Calculated properties

formula	symmetry	case	experimental value	functional	remark	result
cubic spinel cadmium dichromium tetraoxide	-	-	-	HSEsol	the highest of several	LO phonon at Γ 710 cm⁻¹
2H-stannic sulfide	-	-	-	DFT (PBE)	the highest polar mode's	TO phonon at Γ 335 cm⁻¹
TlAsSe2	P21/c	on the r2SCAN+rVV10 structure	-	G0W0 from r²SCAN	-	computed band gap 1.8 eV
dysprosium sesquioxide (Dy2O3)	Ia-3, no. 206	-	formation enthalpy -1863.1 kJ/mol (298 K)	vdW-DF-cx	-	energy of formation -3.7 eV per atom
indium(II) telluride (InTe)	Fm-3m, no. 225	-	InTe (I4/mcm): formation enthalpy -17.2 kcal/mol (298 K)	r²SCAN0	-	energy of formation -0.4 eV per atom
cubic thorium(IV) oxide	-	-	bulk modulus 195.3 GPa	optB88-vdW	-	bulk modulus 193 GPa
InSb2S4Cl	C2/m, no. 12	-	-	HSE06 hybrid DFT	-	energy of formation -0.5 eV per atom
monoclinic CaSi2O5	-	-	a = 6.342 Å (single crystal, single-crystal X-ray diffraction at room pressure, on the paper's own axes)	optB86b-vdW	-	lattice constant a 6.363 Å; lattice constant b 8.434 Å; lattice constant c 6.581 Å; cell angle β 113.17 degrees
rock-salt PbTe	Fm-3m	-	Debye temperature 125 K (cubic, single crystal)	HSE06+D3	-	Debye temperature 195 K
MnCoNiLi3O6	C2, no. 5	-	-	PBE+U	-	spin moment of Ni 1.67 μB; spin moment of Mn 2.79 μB
B2 RuZr	-	-	volume 17.16 Å³/atom (diffraction)	PBE0	-	volume 17 Å³ per atom
chalcopyrite zinc tin antimonide	-	-	band gap 0.4 eV	HSEsol	-	computed band gap 0.6 eV
tolbachite (copper dichloride)	-	-	volume 21.92 Å³/atom (diffraction)	B3LYP	it relaxed far from the starting structure	volume 46 Å³ per atom
double perovskite barium zinc tungstate	-	-	-	DFT (PBE)	-	energy of formation -2.4 eV per atom
BiNbO4	Pnna	-	band gap 3.08 eV (powder, diffuse reflectance)	HSEsol	-	computed band gap 4.3 eV
FeSi-type cobalt monosilicide	-	-	bulk modulus 207 GPa	revTPSS	-	bulk modulus 252 GPa